At the PET-MAD-S 1.6 (machine-learned potential) level, ordered SnS0.8Se0.2 in Immm (biaxially strained by -2% in the (001) plane) shows an average volume per atom of 24.7 Å³ per atom.

According to PET-OMAD-S (machine-learned potential), GeSiCSn in R3m has an average volume per atom of 18.3 Å³ per atom.

In experiments on AlH3 (Pnnm), the volume is 9.52 Å³/atom (293 K, diffraction). At the PET-OMat-S+D3(BJ) (machine-learned potential) level, α-aluminum hydride shows an average volume per atom of 8.0 Å³ per atom.

At the GGA-PBE level, Bi2RuFeO6 in Pmm2 (remark: doubtful) shows an average volume per atom of 14.0 Å³ per atom.